Compound; Space group; System; Theory; Remark; Result; measured
cubic Mn2CoMg; No. 216; -; SOGGA; not the ground state; lowest optical phonon at the zone centre (negative if imaginary) 143.0 cm⁻¹; -
monoclinic C6H2F4; No. 14; at 4 GPa; rVV10; -; volume 9.2 Å³/atom; C6H2F4 (P21/c) at ambient pressure: volume 11.81 Å³/atom (173 K, diffraction)
tetragonal YPt2P2; No. 129; -; LDA; -; volume 16.6 Å³/atom; -
tetradymite-type Sb2SeTe2; No. 166; -; optB88-vdW; doubtful: it includes the strain energy of another functional's geometry; formation energy -0.17 eV/atom; -
trigonal CoAl4Cu3; No. 156; -; PET-OMat-S (machine-learned potential); -; "shear modulus (Hill average) 43.99 GPa; Young's modulus (Hill average) 117.0 GPa; elastic constant C11 166.4 GPa; elastic constant C12 92.75 GPa; elastic constant C13 71.78 GPa; elastic constant C33 233.8 GPa"; -
cubic HfMnPtRh; No. 216; -; PET-OMat-S (machine-learned potential); -; formation energy -0.68 eV/atom; -
VOCl; -; 2D sheet, both in-plane lattice constants changed by +1.2%; HSE; doubtful: this k-mesh is coarse for a metal; ionization potential 7.28 eV; -
cubic MgNbOsAl; No. 216; -; GGA-PBEsol; -; "lowest optical phonon at the zone centre (negative if imaginary) 170.8 cm⁻¹; birefringence (extraordinary less ordinary index) 0.000"; -
tetragonal Cs3Au2I; No. 123; -; GGA-PBEsol; -; "lowest optical phonon at the zone centre (negative if imaginary) 28.38 cm⁻¹; mean electronic relative permittivity 4.812; long-wavelength refractive index (mean over directions) 2.194; birefringence (extraordinary less ordinary index) 0.000"; -
tetragonal Y2Ni4InSi3; No. 115; -; LAK; doubtful: it includes the strain energy of another functional's geometry; formation energy -0.58 eV/atom; -
Ba2LaTaO6; R-3; -; HSE; doubtful: the cell is unstable against strain in DFT; "elastic constant C11 172.1 GPa; elastic constant C12 149.4 GPa; elastic constant C13 95.49 GPa; elastic constant C33 185.3 GPa; elastic constant C44 -2.64 GPa"; -
tetragonal NiZr4N5; No. 87; -; MS0; -; magnetic moment 0.18 μB/atom; -
trigonal TiP2O6F2; No. 164; -; GW (G₀W₀@r2SCAN); -; calculated smallest direct gap 4.989 eV; -
wolframite-type NiWO4; -; at 4 GPa; PET-OMat-S (machine-learned potential); -; volume 10.9 Å³/atom; NiWO4 (P2/c) at ambient pressure: volume 10.65 Å³/atom (diffraction)
tetragonal TlLiHgTe2; No. 119; -; r²SCAN; -; "hole mass (harmonic mean over directions) 0.347 m_e; elastic constant C11 49.59 GPa; elastic constant C12 10.17 GPa; elastic constant C13 15.65 GPa; elastic constant C33 45.95 GPa"; -
rhombohedral Ge4SF6; No. 146; -; HSE06+BSE; -; refractive index at 589 nm with excitons 2.411; -